Computed values

| Formula | Space group | Theory | Mean atomic volume [Å³ per atom] | experiment |
|---|---|---|---|---|
| chalcopyrite MgGeAs2 | - | r²SCAN+rVV10 | 24.4 | - |
| Sn2Si | P-3 | r2SCAN meta-GGA | 29.8 | - |
| Pb3S | P3 | r²SCAN+rVV10 | 28.8 | - |
| Mg3Hf5B8 | P-3m1 | r2SCAN meta-GGA | 13.0 | - |
| TiGeO2 | P6_3/mmc | r²SCAN+U | 15.5 | - |
| Cu2Mo2O5 | P2/m | r2SCAN meta-GGA | 12.6 | - |
| Ti2TcO6 | P-42_1m | r²SCAN+U | 10.7 | - |
| V2O5 | C2/m | r²SCAN+rVV10 | 12.5 | V2O5 (Pmmn): volume 12.65 Å³/atom (diffraction) |
| MgRu2Te5 | Pmn2_1 | r²SCAN+rVV10 | 24.6 | - |
| Ta30Ir7Cu3 | Pmmm | r2SCAN meta-GGA | 16.9 | - |
| Ba2Sr2BeO5 | P-3m1 | r2SCAN meta-GGA | 18.3 | - |
| TiMnAuP | Pm | r²SCAN+rVV10 | 15.2 | - |